Simulation summary

| Formula | Symmetry | System | Method | Remark | Result | observed |
|---|---|---|---|---|---|---|
| CdIn2SnAs4 | I-42m, No. 121 | - | HSE06 | - | hole effective mass (harmonic mean over directions) 0.057 mₑ | - |
| Cs2PbBrI3 | Immm, No. 71 | - | PBE0 | - | calculated VBM–CBM gap 2.96 eV | - |
| La2RuPtSi6 | Amm2, No. 38 | - | SOGGA | - | mean atomic volume 17.6 Å³ per atom | - |
| CsBrCl2 | R-3m | - | HSE06 | - | enthalpy of formation -1.14 eV per atom | - |
| rock-salt MgSe | Fm-3m | - | LDA | - | average ε∞ 6.710; long-wavelength refractive index n∞ averaged over polarisation directions 2.590; Δn (ne − no) 0.000 | electronic permittivity 5.95 (rock-salt), refractive index 2.48 (halite type, at 589 nm) |
| MgYScAl | F-43m | - | LDA | - | mean atomic volume 21.5 Å³ per atom | - |
| MgAc2O4 | I4/mmm | - | r2SCAN | - | electron effective mass 0.49 mₑ | - |
| Ti3MoCu2 | P4/mmm, No. 123 | - | PBEsol | - | (ρλ)_ab 7.831 10⁻¹⁶ Ω m²; product of resistivity and electron mean free path along the c direction 13.33 10⁻¹⁶ Ω m²; ν (Hill average) 0.365; isotropic aggregate VP 5.496 km s⁻¹; aggregate shear-wave velocity VS 2.530 km s⁻¹; elastic-constant Debye temperature TD 348.4 K | - |
| YTiSi | P4/nmm | - | PET-OMat-S (machine-learned potential) | - | mean atomic volume 20.6 Å³ per atom | - |
| Li4CuNBrCl | Imm2 | +1% biaxial strain in the (010) plane | r2SCAN | - | longest Li–X distance (X = first-shell neighbor) 1.995 angstrom; out-of-plane strain ε⊥ for the (010) orientation -0.651 % | - |
| InGa4PAs4 | R3m | - | HSE06 | - | calculated Eg^dir 0.908 eV | - |
| Rb2WOCl5 | I4mm, No. 107 | uniaxially strained by +1.5% along [001] | HSE06 | - | calculated VBM–CBM gap 0.00 eV | - |
| AgPS | Pnma | +1.2% biaxial strain in the (001) plane | HSE06 | - | mean atomic volume 21.3 Å³ per atom | - |
| SrO2 | Pna2_1, No. 33 | - | PBEsol | - | calculated VBM–CBM gap 3.38 eV | - |
| Mo3Ni | Pm-3n, No. 223 | - | PBEsol | - | mean atomic volume 14.1 Å³ per atom | - |
| CrW2 | C2/m, No. 12 | - | HSE06 | - | calculated VBM–CBM gap 0.00 eV | - |
| Sr2IrGaN | P4/mmm, No. 123 | - | WC | - | calculated VBM–CBM gap 0.00 eV | - |
| ScBiO3 | Cc | +1.5% biaxial strain in the (100) plane | mBEEF | - | calculated VBM–CBM gap 3.12 eV | - |
| Ca5B3O9F | Cm, No. 8 | uniaxially strained by -1.5% along [010] | r2SCAN | - | mean atomic volume 12.5 Å³ per atom | unstrained Ca5B3O9F (Cm): volume 12.59 Å³/atom (diffraction) |
| Ba4SSe3 | Cmmm, No. 65 | -2.4% biaxial strain parallel to (100) | r2SCAN | - | lowest zone-centre optic mode frequency (negative when imaginary) 50.50 cm^-1; average ε∞ 4.744; long-wavelength refractive index n∞ averaged over polarisation directions 2.178 | - |
| Pt2Mo-type MoNi2 | - | -4.5% biaxial strain parallel to (001) | PBEsol | without LO-TO splitting | highest Γ-point phonon frequency 302 cm^-1 | - |
| HfThF8 | I-4m2, No. 119 | - | r²SCAN+D3(BJ)+SOC | doubtful: it includes the strain energy of another functional's geometry | enthalpy of formation -4.20 eV per atom | - |
| Ba4Sr2ZrO8 | I4/mmm, No. 139 | - | r²SCAN+D3(BJ) | - | mean atomic volume 19.6 Å³ per atom | - |
| BiTaO4 | Cmc2_1, No. 36 | - | PBEsol | - | enthalpy of formation -2.27 eV per atom | - |